Calculated properties

When cubic Ir₂Sr [Fd3̄m] ((001)-plane biaxial strain: +2%) is calculated with SCAN, the electronic DOS in a window of about ±0.2 eV centered on the Fermi energy is 1.051 states/eV per atom. We ran DFT (PBEsol) on rhombohedral Mn₂Te₃ [R3̄c] ((0001)-plane biaxial strain: -0.8%) and found that its electronic DOS in a window of about ±0.2 eV centered on the Fermi energy is 0.740 states/eV per atom, its largest local spin magnetic moment μ_spin is 2.704 μ_B, its energy relative to the unstrained structure is 0.663 meV atom⁻¹ and its average in-plane stress (tensile positive) is -0.615 GPa. We ran DFT (PBEsol) on Hf3Zr2CN4 [R3m] (+2% biaxial strain in the (10-10) plane, other dimensions held) and found that its electronic DOS in a window of about ±0.2 eV centered on the Fermi energy is 0.316 states/eV per atom, its energy relative to the unstrained structure is 17.64 meV atom⁻¹ and its average in-plane stress (tensile positive) is 11.75 GPa. We ran r²SCAN+rVV10 on PbSi3C2Ge2 [P3m1] and found that its electronic DOS in a window of about ±0.2 eV centered on the Fermi energy is 0.164 states/eV per atom. When Sr2RuNbO6 [I4/m] (-2% uniaxial strain along [110]) is calculated with DFT (PBE), the electronic DOS in a window of about ±0.2 eV centered on the Fermi energy is 0.311 states/eV per atom, the degree of spin polarisation around EF is -83.49 % and the largest local spin magnetic moment μ_spin is 0.796 μ_B. We ran revPBE on HfRuMoN3 [I4mm] and found that its electronic DOS in a window of about ±0.2 eV centered on the Fermi energy is 0.726 states/eV per atom. When monoclinic SSeTi [P2/m] is calculated with r²SCAN+rVV10 (remark: doubtful), the electronic DOS in a window of about ±0.2 eV centered on the Fermi energy is 0.131 states/eV per atom. When BaPd2Bi2 [P4/mmm] is calculated with LAK, the electronic DOS in a window of about ±0.2 eV centered on the Fermi energy is 0.373 states/eV per atom. We ran r²SCAN+D3(BJ) on tetragonal F₂Na₅P [P4/mmm] (at p = 12 GPa) (remark: doubtful) and found that its electronic DOS in a window of about ±0.2 eV centered on the Fermi energy is 0.078 states/eV per atom. We ran DFT (r2SCAN) on MoSnTe4 [P3m1] and found that its electronic DOS in a window of about ±0.2 eV centered on the Fermi energy is 0.624 states/eV per atom. We ran DFT (LDA) on tetragonal AlCo₂Ti [P4/mmm] (-4.5% strain applied along the [001] axis) and found that its electronic DOS in a window of about ±0.2 eV centered on the Fermi energy is 0.830 states/eV per atom, its average Fermi velocity is 2.735 10⁵ m/s, its largest local spin magnetic moment μ_spin is 0.001 μ_B, its energy relative to the unstrained structure is 16.35 meV atom⁻¹ and its uniaxial stress (tension positive) is -10.47 GPa. When unstrained AlCo2Ti (Fm-3m) is measured, the ordered moment is 0.35 μB (for Co). When fluorite-type NiSi₂ (-2.25% strain applied along the [110] axis) is calculated with DFT (PBEsol), the electronic DOS in a window of about ±0.2 eV centered on the Fermi energy is 0.298 states/eV per atom, the average Fermi velocity is 6.386 10⁵ m/s, the energy relative to the unstrained structure is 3.263 meV atom⁻¹ and the uniaxial stress (tension positive) is -3.614 GPa.